DFT results

hexagonal Co₂Ge (dicobalt germanide) (P6₃/mmc, #194), at 6 gigapascals | r2SCAN | a-axis lattice constant 3.927 Å | c-axis lattice parameter 4.893 Å | crystal density 9.679 g/cc | average nearest-neighbor distance 2.327 Å | mean distance d_avg of the 11 nearest atoms from the Ge site 2.469 Å; vs experiment: Co2Ge (P63/mmc) at ambient pressure: a = 3.914, c = 5.004 Å (X-ray diffraction); Co2Ge (hexagonal, P63/mmc) at ambient pressure: density = 8.91 g/cm³